Calculated properties

With PBE, we obtain for TiNbAl6 (Cmmm) an average DOS within approximately ±0.4 eV of the Fermi level of 0.324 states/eV per atom.
Calculations on a (110) slab of AlCu (P4/mmm) (7.9 Å film) with RPBE+D3 yield an average DOS within approximately ±0.2 eV of the Fermi level of 0.468 states/eV per atom.
Calculations on a nanosheet of BaSnF4 (P4/nmm) (2 layers) with HSE06 yield a calculated direct band gap of 4.385 eV.
With PBEsol, we obtain for a slab model of the (110) surface of Fe3Al (about 8 Å thick) an E_vac − E_F of 4.8 eV.
With PBEsol, we obtain for the (11-20) surface of theta-TaN (P-6m2) (4.4 Å film) an average DOS within approximately ±0.2 eV of the Fermi level of 1.061 states/eV per atom.
With MACE-MPA-0 (machine-learned potential), we obtain for Ag2AlInO4 (P-31m) an isotropic shear modulus μ (Hill approximation) of 52.97 GPa, an isotropic Young's modulus in the Voigt–Reuss–Hill (VRH) scheme of 140.2 GPa, a maximum phonon frequency at Γ (simulation cell) of 631.8 cm-1, an enthalpy of mixing ΔH_mix from the P63/mmc end members AgInO2 and AgAlO2 of 31.59 meV atom⁻¹, a ν_VRH of 0.323 and a polycrystalline longitudinal sound velocity of 5.541 km/s.
Calculations on a neutral O vacancy (site 8 of 8) in SiO2 (P1) (24-atom cell, O-rich) with r2SCAN yield a formation energy E_f of 6.0 eV.
With LDA, we obtain for a (001) slab of beta-La (10.3 Å film) an E_vac − E_F of 3.0 eV. In the lab, La (P63/mmc) shows a work function of 3.5 eV (photoelectric measurement).
Calculations on a neutral O vacancy (site 1 of 4) in ZnSiO3 (Imm2) (30-atom cell) with PBEsol yield an average outward displacement of the defect's nearest neighbors of -0.237 Å and a maximum host-atom displacement Δr_max of 0.808 Å.
With PBEsol, we obtain for a (100) slab of Fe2AlB2 MAB phase (5.8 Å film) a mean nearest-neighbour distance of 1.972 Å, a slab thickness d between the centres of the outermost atoms of 4.356 Å and a min. internuclear distance of 1.745 Å.
With LDA+U, we obtain for O'3-NaNiO2 (C2/m) a calculated band gap of 0.5 eV.
Calculations on the (001) surface of beta-FeB (Pnma) (6.0 Å film) with LDA yield an average DOS within approximately ±0.2 eV of the Fermi level of 0.637 states/eV per atom, a spin polarization around the Fermi energy of -34.46 % and a highest spin moment of any atom of 2.212 Bohr magnetons.